DFT results

C16H28N2O2Zn [C2] | BEEF-vdW (remark: doubtful: the cell isn't fully relaxed) | volume 9.4 Å³ per atom [experiment: volume 8.84 Å³/atom (110 K, diffraction)]
BN (boron nitride) [#136] | SevenNet-l3i5 (machine-learned potential) | volume 6.2 Å³ per atom [experiment: BN (F-43m): volume 5.91 Å³/atom (diffraction)]
As4Mg2SiSn [#121] | r2SCAN | volume 25.3 Å³ per atom
Ag5Au2 [#139], -1% (100) biaxial strain | EAM (force field) | volume 16.9 Å³ per atom
Ge2S6Se4Sn3 [#156] | rev-vdW-DF2 | volume 23.0 Å³ per atom
Mg2Ni2Si3 [#12], under uniaxial strain of -1% in the [100] direction | PBEsol | volume 13.8 Å³ per atom
CuSiO3 (copper metasilicate) [#161] | MACE-MPA-0 (machine-learned potential) | volume 8.8 Å³ per atom [experiment: CuSiO3 (R-3): volume 15.50 Å³/atom (diffraction)]
GaTaO4 (gallium tantalate) [#44] | SevenNet-0 (machine-learned potential) | volume 11.3 Å³ per atom